First-principles data

With DFT (LDA), we obtain for intermetallic VIr3 (space group Pm-3m) a density of states N(E) averaged over approximately EF ± 0.2 eV of 0.555 states/eV per atom and a mean Fermi speed of 4.802 10⁵ m/s. In the lab, Co4N (Pm-3m) shows an ordered moment of 1.75 μB (film, for Co, 17 K, polarised neutron reflectivity at 0.5 T). With WC, we obtain for tetracobalt nitride (space group Pm-3m) (uniaxial strain ε = -2% along [111]) a density of states N(E) averaged over approximately EF ± 0.2 eV of 1.351 states/eV per atom, a spin polarization near the Fermi level of -79.07 % and a maximum site-projected spin moment of 1.909 μ_B. Calculations on intermetallic Ba2Ga (space group I4/mmm) with PBEsol+D3+SOC yield a density of states N(E) averaged over approximately EF ± 0.2 eV of 0.716 states/eV per atom and a mean Fermi speed of 4.821 10⁵ m/s. Calculations on intermetallic Ag5Al3 (space group P4/mmm) with DFT (r2SCAN) yield a density of states N(E) averaged over approximately EF ± 0.2 eV of 0.249 states/eV per atom.